| Formula | Symmetry | System | Functional | Remark | Result | measured |
|---|---|---|---|---|---|---|
| Ni2Ga3 | P-3m1 | - | DFT-PBE | - | unit-cell parameter a 4.076 angstrom; lattice parameter c 4.920 angstrom; density ρ 7.660 g/cm^3; average nearest-neighbor distance 2.452 angstrom; shortest interatomic contact 2.452 angstrom | a = 4.06, c = 4.9 Å (D5_13 type) |
| Cu2PdSn(010) surface | P21/m | 4.4 Å thick film | MACE-MPA-0 (machine-learned potential) | - | γ_surf 0.79 J m⁻² | - |
| Al5PSb2As2 | Cm | - | PET-OMat-S (machine-learned potential) | - | atomic volume 25.4 Å³/atom | - |
| La3In | Fm-3m | - | DFT-PBE | - | atomic volume 33.0 Å³/atom | La3In (Pm-3m): volume 32.88 Å³/atom (diffraction) |
| Ni2AlAs | Pmc21 | (010) surface, 5.6 Å film | DFT-PBEsol | - | near-Fermi-level density of states (DOS, window half-width ≈ 0.2 eV) 0.580 states/eV per atom | - |
| ZrSnS4 | P2/m | atomically thin sheet, N = 3 layers | hybrid DFT (HSE06) | - | electron affinity (EA) 6.15 eV | - |
| Si4GeC3 | P-43m | neutral Si(i), supercell size: 32 atoms, reference: pure elements | PET-OMAD-S (machine-learned potential) | - | formation energy 2.69 eV | - |
| GaAlN2 | - | (11-20)-oriented film, about 8 Å thick, with indium in place of the outermost gallium | HSE06@PBE | - | calculated band gap E_g 2.32 eV | - |
| InGaPAs | Pmm2 | Zn(In), 1/8 substitution | PBE+D3 | - | calculated width of the largest electronic gap close to E_F 0.282 eV; calculated energy gap between occupied and unoccupied states 0.000 eV | - |
| SnGeTe3Se | - | sheet | DFT-PBEsol | - | average nearest-neighbor distance 2.732 angstrom; thickness excluding van der Waals radii 3.628 angstrom; unit-cell parameter a 3.823 angstrom; lattice constant b 6.718 angstrom; mean interatomic distance between selenium and its 3 nearest neighbouring atoms 2.649 angstrom; mean interatomic distance between tellurium and its 3 nearest neighbouring atoms 2.867 angstrom | - |
| CaLi2(100) surface | I4/mmm | 9.5 Å thick film | PW91 | - | near-Fermi-level density of states (DOS, window half-width ≈ 0.2 eV) 0.790 states/eV per atom | - |
| Pt2Ni2GeSi3 | Pm | neutral V(Si) (next to 4 Ni, 2 Pt and 2 Si), supercell size: 32 atoms, reference: pure elements | PW91 | doubtful: it includes the strain energy of another functional's geometry | formation energy 1.13 eV | - |
| PtAgCuZn | - | (110)-oriented film, around 9 Å in thickness, indices relative to the ordered structure's axes, outermost Ag exchanged for Au | DFT-PBEsol | - | calculated band gap E_g 0.00 eV | - |
| HfTa2C3 | Immm | neutral Hf vacancy, 30-atom cell | DFT (r2SCAN) | - | near-Fermi-level density of states (DOS, window half-width ≈ 0.4 eV) 0.224 states/eV per atom | - |
| Ga2AlAs3 | P3m1 | - | PET-OMat-S (machine-learned potential) | - | atomic volume 23.7 Å³/atom | - |
| NiAs-type nickel bismuthide(10-10) surface | - | 10.7 Å thick film | DFT-PBE | doubtful: it includes the strain energy of another functional's geometry | γ_surf 0.65 J m⁻² | - |
| K3Au3Sb2 | R-3m | neutral V(Sb), periodic cell with 32 atoms | PBE+D3(BJ) | - | calculated width of the largest electronic gap close to E_F 0.823 eV; calculated energy gap between occupied and unoccupied states 0.000 eV | - |
| Y2ScAlN4 | R-3m | O substituting for N (next to 3 Al and 3 Y), 1 in 16 | MACE-MPA-0 (machine-learned potential) | - | ΔE_sub -3.20 eV | - |
| Mo4Al2CN | P-3m1 | - | DFT-PBE | - | E_f -0.19 eV atom⁻¹ | - |
| InAl3 | Pmmm | (110) surface, 7.2 Å film | PET-OMat-S (machine-learned potential) | - | γ_surf 0.52 J m⁻² | - |
| TiNbCN(110) surface | P4/mmm | 4.4 Å thick film | WC | doubtful: it includes the strain energy of another functional's geometry | γ_surf 1.77 J m⁻² | - |
| Te2GeO6 | P21/c | P(O) (site 2 of 3), 1/24 substitution | hybrid DFT (HSE06) | - | calculated energy gap between occupied and unoccupied states 2.071 eV; total spin moment m_s of the cell 1 μB; max. atomic spin moment m_s 0.409 μB | - |
| Al3PSb2 | Imm2 | (100) surface, 6.3 Å film | DFT-PBEsol | - | average nearest-neighbor distance 2.459 angstrom; z_max − z_min of the slab's atomic positions 4.834 angstrom; shortest interatomic contact 2.325 angstrom | - |
| HfSTe | P63mc | atomically thin sheet, N = 4 layers | optB86b-vdW | - | calculated band gap E_g 0.00 eV | - |